With r²SCAN+rVV10, we obtain for K2AgBi in No. 63 a ΔEf of -0.4 eV atom⁻¹. Calculations on LaCrSbO6 in No. 15 with r²SCAN+U yield a ΔEf of -2.5 eV atom⁻¹. In experiments on HfGa3 (I4/mmm), the formation enthalpy is -169.6 kJ/mol (298 K, direct synthesis calorimetry). Calculations on D022 HfGa3 in No. 139 with DFT-PBE yield a ΔEf of -0.4 eV atom⁻¹. Measurements on TlTe (I4/mcm) find a formation enthalpy of -45 kJ/mol (at 298 K, by electromotive force measurements). With r²SCAN+rVV10, we obtain for TlTe in No. 194 a ΔEf of -0.2 eV atom⁻¹. Calculations on K4NaAs2 in R-3m with r²SCAN+rVV10 yield a ΔEf of -0.5 eV atom⁻¹. Calculations on LuPd2Sn in Fm-3m with DFT-PBE yield a ΔEf of -0.9 eV atom⁻¹. With DFT-PBE, we obtain for Na2ZnSiO4 in No. 7 a ΔEf of -2.1 eV atom⁻¹. When BeB2 (phase not stated) is measured, the formation enthalpy is -15.5 kcal/mol (298 K). Calculations on BeB2 in No. 63 with DFT-r2SCAN yield a ΔEf of -0.1 eV atom⁻¹. Calculations on NaSrBi in No. 216 with DFT-PBE yield a ΔEf of -0.7 eV atom⁻¹. With DFT-r2SCAN, we obtain for Cu2O(SeO4) in C2/m a ΔEf of -0.7 eV atom⁻¹. Calculations on LiY2TeBr5 in No. 1 with rev-vdW-DF2 yield a ΔEf of -1.7 eV atom⁻¹. With r²SCAN+rVV10, we obtain for EuCu2F8 in No. 97 a ΔEf of -2.5 eV atom⁻¹. Calculations on Hg2OBr in No. 15 with r²SCAN+rVV10 yield a ΔEf of -0.5 eV atom⁻¹. Calculations on Na2CrSiSe4 in Pc with DFT-PBE yield a ΔEf of -0.6 eV atom⁻¹. With DFT-r2SCAN, we obtain for kagome Fe3Sn2 in R-3m a ΔEf of 0.1 eV atom⁻¹. Calculations on NaVMoCl6 in No. 146 with r²SCAN+U yield a ΔEf of -1.5 eV atom⁻¹. Calculations on ZrPdSb in No. 62 with DFT-PBE yield a ΔEf of -0.7 eV atom⁻¹. With r²SCAN+rVV10, we obtain for AgRhRuBr6 in No. 43 a ΔEf of -0.4 eV atom⁻¹. With r²SCAN+rVV10, we obtain for ordered FeI0.5Br1.5 in No. 6 a ΔEf of -0.6 eV atom⁻¹. With DFT-r2SCAN, we obtain for TiFe2Co5 in No. 139 a ΔEf of -0.2 eV atom⁻¹. With HSE06+D3, we obtain for CrVO4 in No. 9 a ΔEf of -2.3 eV atom⁻¹. Calculations on K3Ca2H7 in No. 139 with DFT-r2SCAN yield a ΔEf of -0.5 eV atom⁻¹. Calculations on BaMo3O3N2 in P-4m2 with DFT-r2SCAN yield a ΔEf of -1.7 eV atom⁻¹. With DFT-HSE06, we obtain for RbBaAlF6 in F-43m a ΔEf of -3.7 eV atom⁻¹. With DFT-HSE06, we obtain for Sc2Ti2O7 in No. 12 a ΔEf of -3.5 eV atom⁻¹. With DFT-r2SCAN, we obtain for KAsO3 in I4132 a ΔEf of -1.5 eV atom⁻¹. In the lab, Nb3Cl8 (Nb3Cl8 type, P-3m1) shows a formation enthalpy of -1610 kJ/mol. With r²SCAN+rVV10, we obtain for Nb3Cl8 in No. 156 a ΔEf of -1.7 eV atom⁻¹. Calculations on TiVMn in No. 99 with DFT-r2SCAN yield a ΔEf of -0.1 eV atom⁻¹. With DFT-r2SCAN, we obtain for Na3Pt2AuPb3 in No. 189 (nonmagnetic calculation) a ΔEf of -0.3 eV atom⁻¹. With r²SCAN+U, we obtain for LiGeBO4 in No. 82 a ΔEf of -2.3 eV atom⁻¹. With DFT-r2SCAN, we obtain for RbCrCl2 in No. 123 a ΔEf of -1.4 eV atom⁻¹. With r²SCAN+rVV10, we obtain for LiNiRuF6 in No. 146 a ΔEf of -2.3 eV atom⁻¹.